First-principles data

Within r2SCAN, Pb6TeO12 (R3, no. 146) is found to have a shear modulus of 37 GPa and a Young's modulus of 100 GPa.

Within r2SCAN+rVV10, K3C4S (R-3m, no. 166) is found to have a shear modulus of 27 GPa and a Young's modulus of 65 GPa.

Within r2SCAN, AuCsSiP2 (Cmme, no. 67) is found to have a shear modulus of 15 GPa and a Young's modulus of 38 GPa.

Within r2SCAN+rVV10, RbBa2GaTe4 (Pnma) is found to have a shear modulus of 11 GPa and a Young's modulus of 28 GPa.

As2S3 (Pnma, no. 62) was studied in r2SCAN+rVV10, where its shear modulus equals 13 GPa and its Young's modulus equals 34 GPa. When As2S3 (amorphous) is measured, the shear modulus is 6.1 GPa and the Young's modulus is 15.9 GPa (298 K).

BeAl3 (Pm-3m) was studied in PBEsol, where its shear modulus equals 38 GPa and its Young's modulus equals 100 GPa.

Within r2SCAN+U, HoCu3CrTi3O12 (P2/c) is found to have a shear modulus of 123 GPa and a Young's modulus of 314 GPa.

Within r2SCAN+rVV10, LiSb2 (Fm-3m, no. 225) is found to have a shear modulus of 14 GPa and a Young's modulus of 38 GPa.

Ga4GeSe4 (I-4, no. 82) was studied in r2SCAN+rVV10, where its shear modulus equals 30 GPa and its Young's modulus equals 73 GPa.

Within r2SCAN, PdMgCa7 (F-43m, no. 216) is found to have a shear modulus of 10 GPa and a Young's modulus of 27 GPa.

Within r2SCAN, Zn2Ge5N8 (Pmn2_1, no. 31) is found to have a shear modulus of 93 GPa and a Young's modulus of 236 GPa.

Within r2SCAN, Al2BeSiO6 (P4_2/nmc, no. 137) is found to have a shear modulus of 150 GPa and a Young's modulus of 367 GPa.

Within r2SCAN, CuMnAs (Pnma, no. 62) is found to have a shear modulus of 36 GPa and a Young's modulus of 97 GPa.

TaErO4 (P2/c, no. 13) was studied in r2SCAN, where its shear modulus equals 79 GPa and its Young's modulus equals 203 GPa.

Within r2SCAN, PtCoNaO4 (Imma, no. 74) is found to have a shear modulus of 53 GPa and a Young's modulus of 144 GPa.

Within r2SCAN, A-type Sc2O3 is found to have a shear modulus of 42 GPa and a Young's modulus of 118 GPa. In experiments on Sc2O3 (Ia-3), the Young's modulus is 229 GPa (powder, sonic resonance). In experiments on Sc2O3 (cubic, Ia-3), the shear modulus is 90 GPa (293 K).

Within r2SCAN, VTh2N3 (Immm, no. 71) is found to have a shear modulus of 113 GPa and a Young's modulus of 284 GPa.

HfMgH4 (R-3m, no. 166) was studied in PBEsol, where its shear modulus equals 60 GPa and its Young's modulus equals 150 GPa.

Within r2SCAN, Si2O3Br2 (R3) is found to have a shear modulus of 14 GPa and a Young's modulus of 37 GPa.

Within r2SCAN+U, VO (P63/mmc) is found to have a shear modulus of 107 GPa and a Young's modulus of 269 GPa.

TaP (I4_1md, no. 109) was studied in r2SCAN, where its shear modulus equals 128 GPa and its Young's modulus equals 320 GPa.

LuBO3 (C2/c, no. 15) was studied in r2SCAN, where its shear modulus equals 57 GPa and its Young's modulus equals 149 GPa.

Within r2SCAN, Zn3CuNi5 (I4mm, no. 107) is found to have a shear modulus of 63 GPa and a Young's modulus of 168 GPa.

Within r2SCAN+rVV10, Y3SrTe3I2 (P3m1, no. 156) is found to have a shear modulus of 13 GPa and a Young's modulus of 34 GPa.